- tetragonal Sc2Ti2CrAl3 (I-4m2): PET-OMat-S (machine-learned potential) G_Hill 41.31 GPa, E_VRH 108.7 GPa, single-crystal elastic constant C11 189.1 GPa, single-crystal elastic constant C12 24.98 GPa, single-crystal elastic constant C13 82.58 GPa, single-crystal elastic constant C33 126.6 GPa
- MoPt2-type VNi2: r2SCAN density of states within about 0.2 eV of the Fermi energy 0.819 states/eV per atom, mean carrier speed at the Fermi energy 3.619 10⁵ m/s
- delta-titanium(II) hydride, +2% uniaxial strain along [110], other dimensions held: LDA theoretical Eg 0.00 eV [lab value: unstrained TiH2 (Fm-3m): band gap 0 eV (metallic, no gap)]
- hexagonal N (elemental nitrogen) (P63/mmc), +1% biaxial strain in the (0001) plane: LDA theoretical direct band gap 6.342 eV [lab value: N2 (Pa-3): optical gap 8.5 eV (film, 6 K, VUV absorption)]
- cubic SiCl4 (silicon(IV) chloride) (I-43m), at 1 GPa: SevenNet-l3i5+D3(BJ) (machine-learned potential) average volume per atom 29.2 Å3/atom
- C10H10Br2N2 (P-1), at 1 GPa: HISS CBM effective mass 1.66 m_e
- orthorhombic CFN (Pmmn): rVV10 (remark: doubtful) mh* (harmonic average over directions) 2.487 m_e
- PtPd (Pmmn): SCAN+rVV10 average volume per atom 14.6 Å3/atom
- Sr2CuZn2Sb3 (P63/mmc), at 1.5 GPa: MACE-MPA-0+D3(BJ) (machine-learned potential) average volume per atom 25.1 Å3/atom
- tetragonal InBi (indium monobismuthide) (I4/m): AM05 density of states within about 0.2 eV of the Fermi energy 0.521 states/eV per atom
- orthorhombic ZnGeO3 (zinc metagermanate) (Amm2): RPA@r2SCAN (remark: doubtful: it includes the strain energy of another functional's geometry) formation energy per atom -1.76 eV atom⁻¹
- monoclinic IrNiCu3Al5 (Cm), +1.5% shear strain between [100] and [010]: PET-OMat-S (machine-learned potential) strain energy 0.726 meV/atom, shear stress 1.094 GPa
- tetragonal BaZnIn6 (P4/mmm): HSE06 density of states within about 0.2 eV of the Fermi energy 0.245 states/eV per atom
- orthorhombic Al2SiO5 (Cmcm): r2SCAN theoretical Eg 6.58 eV [lab value: Al2SiO5 (Pnma): band gap 9.1 eV (single crystal, XPS valence edge plus core-level electron energy loss onset)]
- tetragonal Sr2Au4AgSn3 (P-4m2): r2SCAN a 4.731 Å, lattice parameter c 10.99 Å, mass per unit volume 9.631 g cm⁻³, mean NN distance 2.884 Å, shortest Ag–neighbor distance in the first coordination shell 2.757 Å, d_max from Ag to its first coordination shell 2.757 Å
- NiTa2O6 (Cmmm): PBE0 (remark: not the ground state) strong optical absorption onset E_onset at 10 μm⁻¹ 5.137 eV, power reflection coefficient at 589 nm 13.47 %, optical constant n at 589 nm 2.159, absorption index k at 589 nm 0.000, optical constant n at 193 nm 2.834, absorption index k at 193 nm 0.620
- Pt2Al3 (P-3m1), +2% uniaxial strain along [11-20]: HSE12s density of states within about 0.2 eV of the Fermi energy 0.157 states/eV per atom
- monoclinic C2H4N4 (P21/c), at 1.5 GPa: evGW0@PBEsol theoretical direct band gap 8.080 eV
- Sr2PbO4 (Cmce): TM CBM effective mass 0.50 m_e
- orthorhombic Pb3ZnSSe3 (Amm2), at 0.5 GPa: evGW0@r2SCAN theoretical direct band gap 0.921 eV
- tetragonal Pb4CdSe5 (I4/mmm): HSE06 strong optical absorption onset E_onset at 10 μm⁻¹ 1.912 eV, power reflection coefficient at 589 nm 45.89 %, optical constant n at 589 nm 5.053, absorption index k at 589 nm 0.846, optical constant n at 193 nm 0.970, absorption index k at 193 nm 1.585
- B2 MgLa: MS-B86bl density of states within about 0.2 eV of the Fermi energy 1.012 states/eV per atom, mean carrier speed at the Fermi energy 3.518 10⁵ m/s
- ScTe (P63/mmc): PBEsol average volume per atom 24.4 Å3/atom [lab value: volume 24.71 Å³/atom (293 K, diffraction)]
- hexagonal Pt2In (P63/mmc), at 15 GPa: r2SCAN density of states within about 0.2 eV of the Fermi energy 0.253 states/eV per atom